First-principles data

According to PET-OMat-S (machine-learned potential), InBP2 (space group P-3m1) has a heat of formation of 0.28 eV atom⁻¹.
According to DFT (LDA), YScGaN3 (space group Imm2) has a heat of formation of -1.47 eV atom⁻¹.
At the optB88-vdW level, tetratantalum hafnium pentacarbide (space group C2/m) (remark: doubtful: it includes the strain energy of another functional's geometry) shows a heat of formation of -0.83 eV atom⁻¹.
According to DFT (PBEsol), Pb3Si3N8 (space group R3) has a heat of formation of 0.15 eV atom⁻¹.
At the DFT (LDA) level, Sn2Cd3Se4Te (space group I4mm) shows a heat of formation of -0.40 eV atom⁻¹.
At the rSCAN level, ordered W0.5Mo0.5S3 (space group P4mm) (remark: doubtful: it includes the strain energy of another functional's geometry) shows a heat of formation of -0.14 eV atom⁻¹.
According to DFT (LDA), Sc3Al (space group P63/mmc) (remark: doubtful: it includes the strain energy of another functional's geometry) has a heat of formation of -0.28 eV atom⁻¹.
At the DFT (PBE) level, Zr2VMo3 (space group P63/mmc) shows a heat of formation of -0.12 eV atom⁻¹.
At the PET-OMat-S (machine-learned potential) level, Pb3C2Ge (space group P63mc) shows a heat of formation of 1.16 eV atom⁻¹.
According to DFT (r2SCAN), SnZrO3 (space group P4mm) has a heat of formation of -2.64 eV atom⁻¹.
At the AM05 level, Li4Tl2CS (space group R-3m) shows a heat of formation of 0.02 eV atom⁻¹.
According to DFT (PBE), HfZrO4 (space group Pmmn) has a heat of formation of -3.40 eV atom⁻¹.
According to DFT (PBE), TaLiS2 (space group P63/mmc) has a heat of formation of -1.12 eV atom⁻¹.
At the DFT (PBE) level, LaPd3N2I2 (space group Cc) shows a heat of formation of -0.23 eV atom⁻¹.
According to SevenNet-0 (machine-learned potential), TiNiCd (space group P-62m) (remark: doubtful: it relaxed to a cell whose proportions differ from the given one's by over 8%) has a heat of formation of -0.13 eV atom⁻¹.
At the DFT (r2SCAN) level, M'-type yttrium orthotantalate shows a heat of formation of -3.60 eV atom⁻¹. In experiments on YTaO4 (P2/c), the formation enthalpy is -2067 kJ/mol, or -3.571 eV/atom (M' monoclinic, powder, 298 K, oxide melt solution calorimetry with literature oxide enthalpies).
According to DFT (PBE), TiAlSb2 (space group P-4m2) has a heat of formation of 0.09 eV atom⁻¹.
At the PET-OMat-S (machine-learned potential) level, dichromium phosphide (space group I41/amd) shows a heat of formation of 0.22 eV atom⁻¹.
According to MS2, fluorite TiO2 (space group Fm-3m) has a heat of formation of -3.03 eV atom⁻¹. As measured, TiO2 (rutile, P42/mnm) has a formation enthalpy of -942 kJ/mol (298 K).
According to SevenNet-0 (machine-learned potential), CuInO2 (space group R3m) has a heat of formation of -0.92 eV atom⁻¹.
According to PET-MAD-S 1.6 (machine-learned potential), Ti2Al3C4 (space group P63/mmc) has a heat of formation of -0.56 eV atom⁻¹.
According to MACE-MPA-0 (machine-learned potential), Y3ScO6 (space group P3m1) has a heat of formation of -3.60 eV atom⁻¹.
According to DFT (PBE), antiperovskite MgCo3C has a heat of formation of -0.06 eV atom⁻¹.
At the r²SCAN+D3(BJ) level, rock salt lutetium monosulfide (space group Fm-3m) shows a heat of formation of -2.23 eV atom⁻¹. In the lab, LuS (Fm-3m) shows a formation enthalpy of -416.6 kJ/mol (powder, 298 K, Knudsen effusion mass spectrometry with Gibbs-Duhem integration).